First-principles data

| Crystal | Space group | Theory | Result | measured |
|---|---|---|---|---|
| BaMgCdTe3 | Cmcm | G0W0@r2SCAN (with r2SCAN's spin-orbit coupling added) | calculated lowest direct energy gap at the G0W0 level including spin–orbit interaction 2.35 eV; calculated E_g,dir − E_g (G0W0+SOC) 0.25 eV | - |
| orthorhombic Na2Gd2HfSi3O12 | Ibca, no. 73 | r2SCAN | D_calc 5.60 g/cm³; E_hull (compound itself excluded from the hull) 58 meV atom⁻¹; cohesive energy per atom 6.43 eV per atom | - |
| monoclinic Ni3CoO6 | Pc, no. 7 | r2SCAN | shear modulus G 122 GPa; elastic modulus 313 GPa | - |
| PbHfO3 | R3c | r2SCAN+rVV10 | calculated E_g 3.39 eV | PbHfO3 (perovskite, Pbam): band gap = 3.4 eV (optical measurement) |
| AuGa15As15I | Cm | r2SCANh | calculated E_g 0.94 eV | - |
| cubic TaMnFeSi | F-43m, no. 216 | r2SCAN | total magnetic moment per atom 0.00 μB per atom | - |
| NaCa3AlAs2Se2 | C2/c | r2SCAN+rVV10 | mean atomic volume 24.3 Å^3/atom | - |
| orthorhombic Cs2AgNbTe4 | Fddd, no. 70 | r2SCAN+rVV10 | total magnetic moment per atom 0.00 μB per atom | - |
| rutile-type ZrO2 | - | r2SCAN+rVV10 | mean atomic volume 12.8 Å^3/atom | ZrO2 (P21/c): volume = 11.73 Å³/atom (298 K, diffraction) |
| orthorhombic VSbO5 | P212121, no. 19 | r2SCAN+U+rVV10 | total magnetic moment per atom 0.00 μB per atom | - |
| tetragonal Cs2Ba4Sc20Hf2Ge6N17 | I4/mmm, no. 139 | r2SCAN | surface energy γ of the lowest-energy face in its most stable termination 0.05 J m⁻²; work function ϕ of the energetically favoured termination of the easiest-to-form crystal face 0.95 eV | - |
| cubic VTc2As | Fm-3m, no. 225 | r2SCAN+rVV10 | total magnetic moment per atom 0.00 μB per atom | - |